DFT results

Calculations on YGaIn$_2$N$_4$ [Pm] (at a pressure of 1.5 GPa) with HSE06@PBE yield a theoretical band gap of 1.70 eV. Calculations on Ruddlesden–Popper NiK$_2$F$_4$ (sheared by +3% between the [100] and [001] axes) with PBE yield a theoretical band gap of 1.69 eV. Experiment gives unstrained MgSb2O6 (bystromite, P42/mnm) a refractive index of 1.885 (at 589 nm). With PBE, we obtain for byströmite (MgSb$_2$O$_6$) ((001) in-plane biaxial strain of -1.5%) (remark: doubtful) a direction-averaged optical dielectric constant of 4.251 and a static refractive index n(0) averaged over directions of 2.062. With PBE+D3(BJ), we obtain for AlInO$_3$ [R3m] a K$_0$ of 190 GPa. Calculations on PbSiGe$_2$ [P3m1] with PBEsol yield a near-Fermi-level density of states (DOS, window half-width ≈ 0.2 eV) of 0.158 states/eV per atom. Calculations on MoTaO$_4$ [P2$_1$/c] with PBEsol yield a ρ$_{calc}$ of 8.928 g cm⁻³, an average nearest-neighbour interatomic distance of 2.014 Å, a lattice constant a of 5.045 Å, a lattice parameter b of 5.013 Å, a lattice parameter c of 5.016 Å and an angle between the a and c axes of the conventional cell of 91.67 degrees. Calculations on NiPtGe$_2$ [Pmc2$_1$] (under uniaxial strain of +1% in the [100] direction) with PBE yield a V/N of 15.3 Å^3/atom. With PBEsol, we obtain for Ru$_5$Si$_3$ [Pbam] ((001) in-plane biaxial strain of -0.8%) a lattice constant a of 5.166 Å, a lattice parameter b of 9.690 Å, a lattice parameter c of 4.042 Å, a ρ$_{calc}$ of 9.677 g cm⁻³, an average nearest-neighbour interatomic distance of 2.417 Å and a minimum first-shell coordination distance d$_{min}$ of Si of 2.353 Å. Calculations on SnSrSe$_3$ [P6$_3$/mmc] (same cell size and shape as SrSnS$_3$) with rSCAN yield a near-Fermi-level density of states (DOS, window half-width ≈ 0.2 eV) of 0.376 states/eV per atom. With PBE, we obtain for Ba2H6CoO6 [P21/c] (+3.6% biaxial strain in the (010) plane, other dimensions held) a net spin moment of 0.20 μ_B/atom. With PBE+U, we obtain for RhEuP [P2$_1$3] a formation energy from the elements of -1.06 eV/atom. Calculations on GeSi$_2$N$_4$ [Cc] (under uniaxial strain of +1% in the [010] direction) with GFN1-xTB (tight binding) yield an E(ε) − E(0) of 0.791 meV atom⁻¹ and a longitudinal stress in uniaxial tension (+) or compression (−) of 2.341 GPa. Calculations on In$_2$Cu$_2$S$_3$Se [C2] with PET-OMat-S (machine-learned potential) yield a K$_0$ of 61 GPa. With PBE, we obtain for Al$_5$P$_3$As$_2$ [I$\bar{4}$m2] a formation energy from the elements of -0.57 eV/atom. Calculations on layered perovskite Ta$_2$LaRbO$_7$ ((110) in-plane biaxial strain of +3%) with PBEsol yield a V/N of 15.9 Å^3/atom. With LDA, we obtain for LaCsTe$_2$ [R$\bar{3}$m] an elastic stiffness c13 of 21.91 GPa, an elastic stiffness c33 of 52.39 GPa, an elastic stiffness c44 of 21.50 GPa, a polycrystalline Poisson's ratio ν (Hill average) of 0.268, a polycrystalline P-wave velocity of 3.154 km/s and a polycrystalline transverse sound velocity of 1.774 km/s. Calculations on PrNa$_2$Te$_2$F [Cmmm] with PBE yield a near-Fermi-level density of states (DOS, window half-width ≈ 0.2 eV) of 1.028 states/eV per atom, a spin polarization ratio near the Fermi energy of 95.61 % and a maximum local spin moment of 2.014 μ_B. Calculations on Mo$_4$S$_3$Se$_4$Te [Pm] (under uniaxial strain of +0.5% in the [010] direction) with LDA yield a theoretical direct gap E$_g$,dir of 1.100 eV. Calculations on Ni$_2$CoRuSi$_8$ [P4mm] ((001) in-plane biaxial strain of +1%) with PBE yield a near-Fermi-level density of states (DOS, window half-width ≈ 0.4 eV) of 0.305 states/eV per atom, an E(ε) − E(0) of 1.436 meV atom⁻¹ and a ⟨σ$_∥$⟩ (tension positive) of 1.529 GPa. With PBEsol, we obtain for GaIn$_2$N$_3$ [Cm] a lattice constant a of 12.61 Å, a lattice parameter b of 3.404 Å, a lattice parameter c of 8.109 Å, a ρ$_{calc}$ of 6.739 g cm⁻³, an average nearest-neighbour interatomic distance of 2.032 Å and an angle between the a and c axes of the conventional cell of 104.8 degrees. With r2SCAN, we obtain for WTiN [P3m1] a near-Fermi-level density of states (DOS, window half-width ≈ 0.2 eV) of 0.425 states/eV per atom and an average Fermi velocity of 5.358 10⁵ m/s. In experiments on WO3 (Pm-3m), a = 3.772 Å (powder). In experiments on WO3 (monoclinic, P21/c), the density is 7.2 g/cm³. Calculations on WO$_3$ [Pm$\bar{3}$m] with PBEsol yield a lattice constant a of 3.801 Å, a ρ$_{calc}$ of 7.009 g cm⁻³, an average nearest-neighbour interatomic distance of 1.901 Å, a minimum first-shell coordination distance d$_{min}$ of W of 1.901 Å and a largest W–ligand distance in the first coordination shell of 1.901 Å. Calculations on Ru$_2$V$_3$ZrB [Fd$\bar{3}$m] with PBE yield a maximum local spin moment of 0.000 μ_B. Calculations on GaInSe$_2$ [I222] with HSE06 yield a theoretical direct gap E$_g$,dir of 0.501 eV. Calculations on AlBP$_2$ [C2/m] with PET-OMAD-S (machine-learned potential) (remark: doubtful: it includes the strain energy of another functional's geometry) yield a formation energy from the elements of -0.04 eV/atom. With PBE+D3(BJ), we obtain for Zn$_2$STe [P3m1] (under biaxial strain of -2.25% in the (11$\bar{2}$0) plane, other dimensions fixed) a theoretical direct gap E$_g$,dir of 0.320 eV. Measurements on unstrained ScN (rock-salt, Fm-3m) find a smallest direct gap of 2.1 eV. Calculations on ScN [P6$_3$/mmc] ((0001) in-plane biaxial strain of +0.75%) with GW (G0W0 from PBE) yield a theoretical direct gap E$_g$,dir of 2.138 eV. With r2SCAN, we obtain for SnC7 [P-43m] a V/N of 8.1 Å^3/atom. With PBE, we obtain for P$_2$WO$_8$ [Pnnm] a CBM effective mass of 1.04 m_0. In experiments on unstrained NaNO2 (Imm2), the optical gap is 3.14 eV (single crystal, 298 K, approximate, optical absorption edge). Calculations on NaNO2 [Imm2] (+3% shear strain between [001] and [100]) with HSE06@PBE yield a theoretical direct gap E$_g$,dir of 4.530 eV. Experimentally, unstrained SiO2 (P42/mnm) has an optical gap of 8.75 eV (single crystal, 290 K, optical absorption threshold). Calculations on SiO$_2$ [P6$_5$22] (+1.5% uniaxial deformation along [0001], cell otherwise fixed) with PBE yield a theoretical direct gap E$_g$,dir of 5.717 eV. With PBE, we obtain for hcp Au a near-Fermi-level density of states (DOS, window half-width ≈ 0.2 eV) of 0.306 states/eV per atom and an average Fermi velocity of 12.81 10⁵ m/s.